First-principles data

r²SCAN gives As1 Sb2 Sc5 (#62) a volume of 22.0 Å³/atom. r2SCAN+rVV10 gives Br6 Ce1 Tl1 (#148) a volume of 33.3 Å³/atom. r²SCAN predicts that Ca1 Cu1 S3 Y1 (#11) has a volume of 21.3 Å³/atom. r2SCAN+U gives Ca1 Cu1 F6 Mg1 (#15) a volume of 12.7 Å³/atom. r²SCAN gives Ba1 Ca2 La1 Rh1 (#123) a volume of 38.0 Å³/atom. r2SCAN+rVV10 predicts that xilingolite (Pb3Bi2S6) has a volume of 26.2 Å³/atom. Measurements on Pb3Bi2S6 (Cmcm) find a volume of 25.89 Å³/atom (diffraction). r2SCAN+rVV10 predicts that BaTiSe3 (C2/m) has a volume of 25.9 Å³/atom. r²SCAN gives Ga2 Ni1 Pt3 Y2 (#156) a volume of 18.1 Å³/atom. r²SCAN gives Hf11 N12 (#2) a volume of 11.9 Å³/atom. r2SCAN+U predicts that F2 Fe1 Li3 O8 P2 V1 (#2) has a volume of 10.4 Å³/atom. r2SCAN+U predicts that K2AuPuO6 (I4/mmm) has a volume of 15.5 Å³/atom. r²SCAN predicts that Al2 Co1 Y6 (#44) has a volume of 26.4 Å³/atom.